HSE06 run on AgBr2Cl6 (C2/c) finished: calculated lowest direct bandgap = 1.38 eV
HSE06 run on Al5P3S3 (Pmm2) finished: calculated lowest direct bandgap = 2.52 eV, calculated band gap including spin-orbit coupling = 2.51 eV
r2SCAN+rVV10 run on C24H18N10O10 (P-1) finished: calculated lowest direct bandgap = 1.96 eV
HSE06 run on CuGaZrTe3 (P21/m) finished: calculated lowest direct bandgap = 0.30 eV, calculated band gap including spin-orbit coupling = 0.16 eV, calculated lowest direct energy gap with spin–orbit effects = 0.26 eV
HSE06 run on K₂PF₆Br (C2/m, #12) finished: calculated lowest direct bandgap = 5.95 eV, calculated band gap including spin-orbit coupling = 5.80 eV, calculated lowest direct energy gap with spin–orbit effects = 5.80 eV
HSE06 run on GdSrBaSbO₆ (P1̄, #2) finished: calculated lowest direct bandgap = 5.68 eV, calculated band gap including spin-orbit coupling = 5.61 eV
HSE06 run on RuO₂ (P2₁/c, #14) finished: calculated lowest direct bandgap = 1.11 eV
HSE06 run on AuCdRbS₂ (Pcca, #54) finished: calculated lowest direct bandgap = 3.37 eV, calculated band gap including spin-orbit coupling = 2.90 eV, calculated lowest direct energy gap with spin–orbit effects = 3.24 eV; vs measured: AuCdRbS2 (orthorhombic): band gap 2.81 eV
HSE06 run on Br₂F₅ (P1̄, #2) finished: calculated lowest direct bandgap = 2.49 eV, calculated band gap including spin-orbit coupling = 2.46 eV
HSE06 run on monoclinic MnBiO₃ (C2/c, #15) finished: calculated lowest direct bandgap = 1.70 eV, calculated band gap including spin-orbit coupling = 1.63 eV; vs measured: band gap 0.9 eV (monoclinic distorted perovskite, powder, soft X-ray emission and absorption)
HSE06 run on Pt₃Hg₂O₈ (R3̄m, #166) finished: calculated lowest direct bandgap = 2.21 eV, calculated band gap including spin-orbit coupling = 2.16 eV, calculated lowest direct energy gap with spin–orbit effects = 2.16 eV
HSE06 run on V₂YBa₂F₁₁ (P3₂, #145) finished: calculated lowest direct bandgap = 3.68 eV